[r2SCAN meta-GGA] antifluorite Mg2Sn, external pressure of 2 GPa (remark: without LO-TO splitting): maximum zone-center phonon frequency (no LO-TO splitting) = 238 cm-1 [experimental value: Mg2Sn (antifluorite, Fm-3m) at ambient pressure: highest zone-centre phonon = 221 cm⁻¹ (ceramic, 300 K, Raman spectroscopy)]
[DFT (PBEsol)] WMoNSi (space group #25): Poisson's ratio (Voigt–Reuss–Hill average) = 0.336, isotropic aggregate V_P = 6.159 km/s, transverse sound velocity v_t of the polycrystalline aggregate = 3.062 km/s, Debye temperature from elastic constants = 439.7 K
[DFT (PBEsol)] Ti2RuAl (space group P3m1) (remark: without LO-TO splitting): maximum zone-center phonon frequency (no LO-TO splitting) = 335 cm-1
[WC] cubic GaAs, external pressure of 2 GPa: cell volume per atom = 22.6 Å³ per atom [experimental value: GaAs (F-43m) at ambient pressure: volume = 22.59 Å³/atom (diffraction)]
[DFT (PBEsol)] 2H-ZnS: average electron effective mass = 0.17 m_e [experimental value: electron mass = 0.28 m_e (experimental value quoted from Madelung's 1992 compilation)]
[WC] B1 AgCl, relaxed from the rocksalt structure: cell volume per atom = 20.5 Å³ per atom [experimental value: volume = 21.33 Å³/atom (diffraction)]
[DFT (PBEsol)] YAl2Si2 (space group #164): electronic density of states near the Fermi level (within about 0.2 eV) = 0.327 states/eV per atom
[PET-OMat-S (machine-learned potential)] GaIn2As2Sb (space group I-4m2): G_Hill = 23.20 GPa, Young's modulus (Voigt–Reuss–Hill average) = 59.72 GPa, elastic tensor component C11 = 80.40 GPa, elastic tensor component C12 = 22.84 GPa, elastic tensor component C13 = 36.86 GPa, elastic tensor component C33 = 67.08 GPa
[r2SCAN meta-GGA] ordered In0.5Al0.5N (space group #156): cell volume per atom = 12.9 Å³ per atom
[r2SCAN meta-GGA] TaWCu2 (space group #225): electronic density of states near the Fermi level (within about 0.2 eV) = 1.077 states/eV per atom, mean carrier speed at the Fermi energy = 3.084 10⁵ m/s
[DFT-LDA] bcc K, external pressure of 3 GPa: electronic density of states near the Fermi level (within about 0.2 eV) = 0.692 states/eV per atom, mean carrier speed at the Fermi energy = 7.774 10⁵ m/s, polarization-averaged intraband plasma energy = 4.738 eV, direction-averaged ρλ = 16.98 10⁻¹⁶ Ω m² [experimental value: K (bcc, Im-3m) at ambient pressure: plasma energy = 3.72 eV (optical)]
[DFT (PBE)] HfZrCSi (space group P4/mmm): enthalpy of formation = -0.41 eV atom⁻¹
[DFT (PBEsol)] OsSi (space group #221): volumetric mass density = 14.35 g/cm^3, average nearest-neighbour interatomic distance = 2.541 Å, unit-cell parameter a = 2.935 Å, Os-site bond length averaged over the 8 nearest neighbours = 2.541 Å [experimental value: density = 13.98 g/cm³ (CsCl type), a = 2.96 Å (B2)]
[PBEsol+SOC] Au3Pb (space group #221): electronic density of states near the Fermi level (within about 0.2 eV) = 0.342 states/eV per atom, mean carrier speed at the Fermi energy = 7.980 10⁵ m/s
[vdW-DF-C09] AlSb (space group F-43m) (remark: without LO-TO splitting): maximum zone-center phonon frequency (no LO-TO splitting) = 319 cm-1 [experimental value: highest zone-centre phonon = 319 cm⁻¹ (infrared reststrahlen reflectivity)]
[DFT (PBE)] θ-TaN: cell volume per atom = 10.9 Å³ per atom [experimental value: volume = 10.78 Å³/atom (diffraction)]